Calculated properties

cubic Na3CaYSe4 (space group No. 215) / PET-OMat-S (machine-learned potential) / atomic volume: 31.4 Å3/atom
trigonal TaNb2MoCo8 (space group No. 156), at 10 GPa / HSE06 (remark: doubtful) / magnetic moment per atom: 1.49 μB/atom
orthorhombic Lu3ZrAs4 (space group No. 65) / r²SCAN / atomic volume: 22.0 Å3/atom
CuV2O6 (space group P-1), -1.6% biaxial strain in the (001) plane / HSE06 / lattice constant a: 3.539 Å / cell parameter along the b axis: 4.979 Å / unit-cell edge length c: 6.858 Å / density ρ: 3.760 g/cm^3 / avg. NN distance r_NN: 1.715 Å / shortest V nearest-neighbour distance: 1.627 Å; vs measured: CuV2O6 (P-1): a = 3.543 Å (diffraction, on the paper's own axes)
orthorhombic Tl3NbP2Cl2 (space group No. 42) / r²SCAN+rVV10 / calculated minimum direct energy gap: 1.342 eV
MoCu3 (space group P63/mmc) / MACE-MPA-0 (machine-learned potential) / atomic volume: 13.1 Å3/atom
tetragonal Rb3NiO2 (space group No. 136), uniaxial [110] strain of +2.25% / GGA-PBEsol / atomic volume: 23.7 Å3/atom
tetragonal Sc5PdAl4 (space group No. 123), constrained to the Sc5PdGa4 lattice / WC / calculated E_gap: 0.00 eV
rhombohedral Ca2AuO2I (space group No. 166), (10-10) in-plane biaxial strain of +0.75% / r²SCAN / median optical excitation energy: 6.997 eV / strain energy per atom: 0.644 meV atom⁻¹ / average in-plane normal stress (+ tensile, − compressive): 0.767 GPa
cubic FeCoAl4O8 (space group No. 216) / MACE-MPA-0 (machine-learned potential) (remark: not the ground state; without LO-TO splitting) / highest Γ-point phonon frequency: 735 cm-1
rhombohedral Ba2LaTaO6 (space group No. 148), uniaxial [1-100] strain of -0.75% / HSE06 / unit-cell edge length c: 14.88 Å / density ρ: 7.129 g/cm^3 / avg. NN distance r_NN: 2.176 Å / shortest O nearest-neighbour distance: 2.000 Å / maximum first-shell O–neighbour separation r_max: 2.001 Å / average strain perpendicular to the loading direction: 0.372 %
triclinic C18H18Cl2N2O2 (space group No. 2), (010) in-plane biaxial strain of -2% / rVV10 / calculated E_gap: 2.75 eV